{"compound": "trigonal YAlTe", "space_group": "P-3m1", "method": "DFT-r2SCAN", "atomic volume [Å³/atom]": 30.5}
{"compound": "tetragonal CaCdO2", "space_group": "P4/mmm", "method": "DFT-HSE06", "calculated E_gap [eV]": 1.79, "measured": "Cd0.5Ca0.5O (alloy, Fm-3m): optical gap 2.83 eV"}